We ran DFT-PBE on a sheet of SnO (+0.8% biaxial strain in its plane) and found that its computed minimum vertical band gap is 2.904 eV.
We ran PET-OMat-S (machine-learned potential) on Si₅C₃Ge₂ (space group Cm) and found that its volume is 14.1 Å^3/atom.
When Sr₂NBr (space group R-3m) is calculated with DFT-r2SCAN, the formation energy is -1.59 eV per atom.
When NbMoS₃Se (space group P3m1) (-0.5% axial strain in the [1-100] direction) is calculated with GFN1-xTB (tight binding), the volume is 17.2 Å^3/atom.
We ran DFT-PBEsol on Zr₂SiN₄ (space group Pm) and found that its computed minimum vertical band gap is 2.053 eV.
When AlGa₂N₃ (space group Cc) (-1.5% axial strain in the [100] direction) is calculated with DFT-PBE, the volume is 11.4 Å^3/atom.
We ran DFT-r2SCAN on ordered Hg₀.₁₂₅Mg₀.₈₇₅S₀.₇₅Se₀.₂₅ (space group Cm) (remark: doubtful: it includes the strain energy of another functional's geometry) and found that its formation energy is -1.44 eV per atom.
We ran DFT (LDA) on MgZn₂S₃ (space group P3m1) (ε_biax = +2% in the (0001) plane) and found that its volume is 20.0 Å^3/atom.
We ran PET-OMAD-S (machine-learned potential) on BaSrHf2O6 (space group Pmm2) (+3.6% uniaxial strain along [001], other dimensions held) and found that its energy relative to the unstrained structure is 14.19 meV per atom and its axial stress under uniaxial loading (tensile positive) is 8.569 GPa.
We ran DFT-PBEsol on ordered AlP₀.₅As₀.₅ (space group R3m) (ε_biax = +1.2% in the (0001) plane) and found that its volume is 22.0 Å^3/atom.
In the lab, FeTe2 (Pnnm) shows a volume of 21.44 Å³/atom (diffraction). We ran DFT-PBEsol on marcasite FeTe₂ (space group Pnnm) and found that its volume is 21.0 Å^3/atom.
When PbZrO₃ (space group Amm2) (-2.4% axial strain in the [100] direction) is calculated with DFT-PBE, the longest Pb–neighbour distance in the first coordination sphere is 2.641 Å and the mean lateral strain ε_lat is 0.821 %.
When ZrSn₃O₈ (space group P2) is calculated with LDA+U, the m_e* is 0.29 m₀.
When Ta₅VC₄ (space group P-3m1) is calculated with PET-OMat-S (machine-learned potential), the volume is 13.0 Å^3/atom.
When PbNdZnTaO₆ (space group F-43m) (at 20 GPa) is calculated with LAK, the largest on-site spin moment is 2.947 μ_B.
When SiTeO₄ (space group Cmmm) (cell parameters taken from GeTeO₄) is calculated with SevenNet-l3i5 (machine-learned potential), the wavenumber of the lowest-lying optical phonon at the Brillouin zone centre (negative if imaginary) is -221.7 cm⁻¹.
We ran PET-OMat-S (machine-learned potential) on a two-dimensional structure of ordered GaTe₀.₅Se₀.₅ (biaxial strain ε_∥ = -0.5%) and found that its wavenumber of the lowest-lying optical phonon at the Brillouin zone centre (negative if imaginary) is 45.74 cm⁻¹.
When MgTe₃ (space group P-42₁m) is calculated with DFT-PBEsol (remark: without LO-TO splitting), the ω_max(Γ) is 235 cm⁻¹.
We ran DFT-PBE on Li₄NCl (space group R-3m) (ε_biax = -2% in the (0001) plane) and found that its computed minimum vertical band gap is 1.951 eV.
We ran DFT-PBEsol on In3AlSb4 (space group Pmm2) and found that its B_0 is 45 GPa.
We ran DFT-PBE on Mn₃Co₃Pt₂ (space group P4mm) (uniaxial strain ∥ [110]: +2.4%, transverse dimensions constant) (remark: not the ground state) and found that its ⟨d_NN⟩ is 2.586 Å, its minimum distance from Mn to its nearest neighbors is 2.604 Å and its longest Mn–neighbour distance in the first coordination sphere is 2.849 Å.
In experiments on Ni2P (P-62m), the volume is 11.17 Å³/atom (diffraction). We ran DFT-r2SCAN on Ni₂P (space group P-62m) and found that its volume is 10.9 Å^3/atom.
We ran DFT-r2SCAN on ordered TlCl₀.₅I₀.₅ (space group R-3m) and found that its computed minimum vertical band gap is 2.533 eV.
When Mg₂YCP (space group P4mm) is calculated with DFT (LDA), the density of states N(E) averaged over approximately E_F ± 0.2 eV is 0.094 states/eV per atom.
We ran AM05 on MgZn3O4 (space group I-42m) (-1.2% biaxial strain in the (001) plane) and found that its energy relative to the unstrained structure is 0.963 meV per atom and its mean biaxial stress (tension positive) is -1.079 GPa.
We ran PBE0@PBE on InGaAlN₃ (space group Cm) and found that its computed minimum vertical band gap is 2.899 eV.
We ran DFT-PBEsol on PbTi₂SnO₆ (space group Fm-3m) and found that its B_0 is 191 GPa.
When CuNbO₃ (space group Cmcm) is calculated with DFT-PBEsol, the formation energy is -1.93 eV per atom.
We ran GW (G0W0@PBE) on rhombohedral KAsF₆ and found that its computed electronic band gap is 9.68 eV.
When Li₂CuO₂ (space group C2/c) (-1% axial strain in the [100] direction) is calculated with DFT-PBEsol, the density of states N(E) averaged over approximately E_F ± 0.2 eV is 0.685 states/eV per atom, the energy relative to the unstrained structure is 0.362 meV per atom and the axial stress under uniaxial loading (tensile positive) is -1.160 GPa.
In experiments on unstrained SiO2 (quartz, P3121), the band gap is 9.0 eV (approximate). We ran DFT-HSE06 on SiO₂ (space group P6₅22) (+1.5% axial strain in the [0001] direction) and found that its computed electronic band gap is 7.34 eV.
When NbTi₃Si₈ (space group Pmm2) (uniaxial strain ∥ [100]: +2%, transverse dimensions constant) is calculated with DFT-PBEsol, the energy relative to the unstrained structure is 4.546 meV per atom and the axial stress under uniaxial loading (tensile positive) is 5.394 GPa.